DFT results

AlSb
functional: MS2
volume: 29.3 Å³ per atom
measured: volume = 28.86 Å³/atom (diffraction)

InSbSeTe2, sheet, two layers, turned 180°, Te over Se
functional: PBE+D3(BJ)
remark: doubtful
ionization energy: 5.29 eV

TaCo2Al [P4/mmm]
functional: PBE
density: 10.49 g/cm³
mean distance to the nearest neighbour: 2.526 Å
lattice constant a: 2.806 Å
lattice constant c: 6.546 Å
mean distance from Ta to its 8 nearest neighbours: 2.672 Å

ordered PtGe0.5Si0.5 [Pmc2_1]
functional: rSCAN
remark: doubtful: it includes the strain energy of another functional's geometry
formation energy: -0.54 eV per atom

Cs2WBr6 [Fm-3m]
functional: PBE
formation energy: -1.21 eV per atom
measured: formation enthalpy = -1132 kJ/mol (single crystal, 298 K)

Li3PSe2S2 [P-42m], 2 + 2 superlattice
functional: HSE06@PBE
calculated band gap: 2.88 eV

InBNSb [R3m]
functional: PBEsol
formation energy: 0.09 eV per atom

CdBr2, two-dimensional crystal, two layers, parallel, Br over a deeper Br
functional: PBE+D3(BJ)
electron affinity: 4.13 eV

Y4AlGaN6 [P-3m1], 1 + 1 superlattice
functional: PBEsol
electron effective mass: 0.30 electron masses

HfSSe, sheet, two layers, parallel, S over S
functional: PBE
calculated band gap: 0.63 eV

SnBiSbTe4, two-dimensional crystal, two layers, parallel, Te over Bi
functional: WC
calculated band gap: 0.50 eV

TiVCo4Sn2 [P4/nmm], 2 + 2 superlattice
functional: LDA (VWN)
remark: doubtful
density of states within about 0.4 eV of the Fermi level: 0.895 states/eV per atom
spin polarisation near the Fermi level: 11.64 %

AgNiPdSn [P3m1]
functional: MS2
density of states within about 0.4 eV of the Fermi level: 0.455 states/eV per atom

PtPdSi2 [Pmc2_1]
functional: PBE
density: 9.753 g/cm³
mean distance to the nearest neighbour: 2.446 Å
lattice constant a: 3.558 Å
lattice constant b: 6.086 Å
lattice constant c: 5.625 Å
mean distance from Pd to its 10 nearest neighbours: 2.688 Å

Hf2N2IBr, two-dimensional crystal, two layers, parallel, I over Hf
functional: HSE06@PBE
calculated band gap: 1.53 eV

Mg4ZnCdAs4 [P-4m2], 1 + 1 superlattice
functional: PBE
formation energy: -0.38 eV per atom

HfSeTe, two-dimensional crystal, two layers, parallel, Te over Se
functional: LDA
remark: doubtful
work function: 5.15 eV

Cd3HgS2Te2 [P3m1]
functional: PBE
remark: doubtful: it includes the strain energy of another functional's geometry
formation energy: -0.40 eV per atom

SnGeTe2 [Cm]
functional: PBE
mean distance from Te to its 3 nearest neighbours: 2.971 Å

Sb2SeTe2, two-dimensional crystal, two layers, parallel, Te over Te
functional: LDA
calculated smallest direct gap: 0.382 eV

AlInPAs [R3m]
functional: GLLB-SC
electron effective mass: 0.11 electron masses

WSeS [P-6m2], 4 + 4 superlattice
functional: optB88-vdW
volume: 19.9 Å³ per atom

ScHgInC2 [P-4m2]
functional: PBE
formation energy: 0.88 eV per atom

Na6ZnAlSn [C2/m], 2 + 2 superlattice
functional: PBE
mean distance from Sn to its nearest neighbour: 2.603 Å
mean distance from Al to its nearest neighbour: 2.468 Å